Crystal, Symmetry, Functional, Result, lab value
Ag5SF5, C2/m, r²SCAN, reflectance at a wavelength of 450 nm 11 %; reflectance at a wavelength of 550 nm 35 %; reflectance at a wavelength of 633 nm 34 %; reflectance at a wavelength of 650 nm 31 %, -
ScAl₃ (scandium trialuminide), "I4/mmm, No. 139", r²SCAN, G 71.6 GPa; Young's modulus E 170 GPa; Poisson's ratio 0.19; mass density 3.02 g/cc; bulk modulus −V(∂P/∂V) 90.6 GPa; elastic anisotropy index Aᵁ 0.18, "ScAl3 (L12 ordered cubic, Pm-3m): bulk modulus = 91.5 GPa (298 K); ScAl3 (L1_2, Pm-3m): Young's modulus = 166 GPa (298 K), Poisson's ratio = 0.22 (298 K); ScAl3 (Pm-3m): shear modulus = 68.4 GPa (polycrystal, ultrasonic pulse echo), density = 3.032 g/cm³ (X-ray density)"
Ni₄YZr, "F4̄3m, No. 216", r²SCAN, real relative permittivity (n² − k²) at 633 nm -15; Im(ε) at 633 nm 29, -
AgSe₅Sn₄, "I4/m, No. 87", r2SCAN+rVV10, CIELAB lightness L* 82; a* value -1; color parameter b* 1; chroma C* 1, -